Computed values

Task: estimate the r²SCAN result for a neutral Sb vacancy in HfZrCSb (P63mc) (32-atom cell).
Answer: density of states within about 0.4 eV of the Fermi level 0.474 states/eV per atom

Q: What does HSE give for the intermetallic Ta₅RhPt₄(101) surface (P4/mmm) (5.5 Å film) (remark: doubtful: it includes the strain energy of another functional's geometry)?
A: The surface energy is 2.7 J/m².

Q: What does MACE-MPA-0 (machine-learned potential) give for intermetallic CaMgLa₂ (P4mm)?
A: The volume is 35 Å³ per atom.

Q: What does rev-vdW-DF2 give for tetradymite (Bi2Te2S) (R-3m)?
A: The computed widest gap near the Fermi level is 0.288 eV and the computed gap between filled and empty levels is 0.288 eV.
Experiment gives Bi2Te2S (R-3m) a band gap of 0.22 eV (polycrystal, from the Seebeck coefficient against temperature).

Task: estimate the r²SCAN result for the calcium palladium germanide CaPdGe₂ (Cmcm).
Answer: density of states within about 0.4 eV of the Fermi level 0.303 states/eV per atom

Q: What does OFR2 give for V_Au⁰ in SbAuF₆ (P-1) (32-atom cell) (remark: doubtful)?
A: The net spin moment of the cell is 0.000 μB and the largest spin moment on one atom is 0.000 μB.

Task: estimate the r²SCAN result for intermetallic Ca₂Ag₄Zn₃Al (C222).
Answer: lattice constant a 5.911 Å, lattice constant b 5.937 Å and lattice constant c 11.53 Å

Task: estimate the rVV10 result for As substituting for Ge (next to 2 Ir and 2 Ni) in La2Ni3IrGe4 (Cmm2) (1 in 12).
Answer: density of states within about 0.4 eV of the Fermi level 0.674 states/eV per atom